{"compound": "ZnWO4", "space_group": "P2/c", "system": "on the r2SCAN structure", "method": "G0W0 from HSE06", "calculated band gap [eV]": 4.86}
{"compound": "orthorhombic sodium magnesium fluoride (NaMgF3)", "space_group": "Pnma, #62", "method": "MS2", "lattice constant a [Å]": 5.479, "lattice constant b [Å]": 7.622, "lattice constant c [Å]": 5.323, "lab value": "a = 5.486, b = 7.66, c = 5.354 Å (250 K, diffraction, on the paper's own axes)"}